triclinic C8H9NSe (P-1, no. 2) by rVV10 => d_max from N to its first coordination shell 1.041 Å
orthorhombic Li5NBr2 (Immm, no. 71), ε_biax = +3% in the (001) plane by r2SCAN meta-GGA => strain energy 6.645 meV atom⁻¹, average in-plane stress (σxx + σyy)/2 (tensile > 0) 2.180 GPa
rhombohedral InY3Te6 (R3m, no. 160) by HSE06+D3(BJ) => calculated band gap 0.85 eV
tetragonal Pt9Co2Mn (P4/mmm, no. 123) by GGA-PBEsol => incompressibility 259 GPa
monoclinic Cs3GeSb3 (Cm, no. 8) by r2SCAN meta-GGA => theoretical density 4.628 g cm⁻³, nearest-neighbor distance averaged over all atoms 3.219 Å, unit-cell parameter a 18.68 Å, lattice constant b 4.306 Å, c lattice constant 7.531 Å, ∠(a, c) of the conventional cell 97.78 degrees
tetragonal Cu3IrMg4 (P4/mmm, no. 123) by r2SCAN meta-GGA => unit-cell parameter a 4.418 Å, c lattice constant 6.161 Å, theoretical density 6.628 g cm⁻³, nearest-neighbor distance averaged over all atoms 2.687 Å
cubic V4N (Pm-3m, no. 221), (110) in-plane biaxial strain of +1%, no out-of-plane cell relaxation by r2SCAN+rVV10 => calculated band gap 0.00 eV
hexagonal-diamond Ge by HSE06 hybrid DFT => volume 22.9 Å^3/atom; vs observed: Ge (Fd-3m): volume = 22.63 Å³/atom (diffraction)
trigonal MgCdSe2 (P3m1, no. 156) by PBEsol+D3(BJ) => me* 0.12 m_e
tetragonal PdTa2Si2 (P4/mbm, no. 127) by SevenNet-l3i5 (machine-learned potential) (remark: without LO-TO splitting) => top zone-centre optical mode 464 cm^-1
GaIn5As3Sb3 (Pmm2), +2.4% uniaxial strain along [100] by GGA-PBEsol => strain energy 3.397 meV atom⁻¹, tension-positive uniaxial stress 1.414 GPa
tetragonal Si3CGe2 (P-4m2, no. 115) by r2SCAN-L => N(E) within ~0.4 eV of EF 0.076 states/eV per atom
cubic AlCoIrTi (F-43m, no. 216) by GGA-PBEsol => volume 13.2 Å^3/atom
monoclinic TiLa4AsTe2 (P2/m, no. 10) by r2SCAN meta-GGA => average Ti-site bond length (6 nearest neighbors) 3.165 Å
Sn3Ge3Se5Te (P4mm), +0.8% biaxial strain in the (001) plane by HSE06 hybrid DFT => unit-cell parameter a 4.203 Å, c lattice constant 17.92 Å, theoretical density 5.752 g cm⁻³, nearest-neighbor distance averaged over all atoms 2.718 Å, shortest Te–neighbor distance in the first coordination shell 2.817 Å, d_max from Te to its first coordination shell 3.277 Å
AuInGeS4 (I-4) by r2SCAN+D3(BJ) => calculated band gap 1.44 eV
orthorhombic P2S2Se (Immm, no. 71) by GGA-PBEsol => volume 18.0 Å^3/atom
tetragonal NbRbCsCl4Br2 (I-4m2, no. 119) by r2SCAN meta-GGA => N(E) within ~0.2 eV of EF 1.211 states/eV per atom
Ti4Ni4GeSi3 (Pm), -0.5% uniaxial strain along [100] by GGA-PBEsol => N(E) within ~0.4 eV of EF 0.538 states/eV per atom, strain energy 0.249 meV atom⁻¹, tension-positive uniaxial stress -1.136 GPa
trigonal Al4AgCo3 (P3m1, no. 156) by r2SCAN+rVV10 => incompressibility 128 GPa
tetragonal GeSn2Zn3O6 (P4mm, no. 99), under 3 GPa by r2SCAN+rVV10 => change in cell volume -7.021 %
orthorhombic MoNb2TaS8 (Pmm2, no. 25), +0.5% strain applied along the [100] axis by r2SCAN+D3(BJ) => N(E) within ~0.4 eV of EF 0.536 states/eV per atom, strain energy 0.238 meV atom⁻¹, tension-positive uniaxial stress 0.882 GPa
orthorhombic Au5PtPdFe (Pmm2, no. 25) by r2SCAN meta-GGA (remark: not the ground state; without LO-TO splitting) => top zone-centre optical mode 179 cm^-1
Cs3SO4H (P-43m) by GGA-PBEsol => volume 23.1 Å^3/atom
Sc4Ru3Pd (P4/mmm) by PET-MAD-S 1.6 (machine-learned potential) => volume 16.6 Å^3/atom
triclinic C20H16Br2 (P-1, no. 2), under 4.5 GPa by DFT-LDA => calculated band gap 2.83 eV
In4GaP2Sb3 (C2) by PET-OMat-S (machine-learned potential) => lowest optical phonon frequency at Γ (imaginary shown as negative) 15.53 cm^-1
trigonal SnSiO4 (P312, no. 149), (0001) in-plane biaxial strain of +3%, no out-of-plane cell relaxation by mBJ => calculated min. direct gap 4.470 eV
RuPt6Ni (P4/mmm) by GGA-PBEsol => calculated band gap 0.00 eV
Na3Nb2S11 (C2/c) by r2SCAN meta-GGA (remark: doubtful: it includes the strain energy of another functional's geometry) => ΔEf -0.90 eV atom⁻¹
orthorhombic Sc4O (Cmce, no. 64) by r2SCAN meta-GGA => volume 19.5 Å^3/atom
hexagonal Mg2Ge (P-62m, no. 189) by optB88-vdW => N(E) within ~0.2 eV of EF 0.227 states/eV per atom